First-principles data

When Rh3In (space group Pmmn) is calculated with HSE12, the calculated Eg is 0.00 eV.
When MnBeTe2 (space group Cm) is calculated with SCAN+rVV10 (remark: not the ground state), the calculated Eg is 0.86 eV.
When the TiIrGe (010) surface (space group Pnma) (slab thickness = 7.9 Å) is calculated with GGA-PBEsol, the calculated Eg is 0.00 eV. As measured, bulk TiIrGe (Pnma) has a band gap of 0 eV (a metal, no gap).
When the TiV3 (001) surface (space group Cmcm) (slab thickness = 10.5 Å) is calculated with HSEsol, the calculated Eg is 0.00 eV.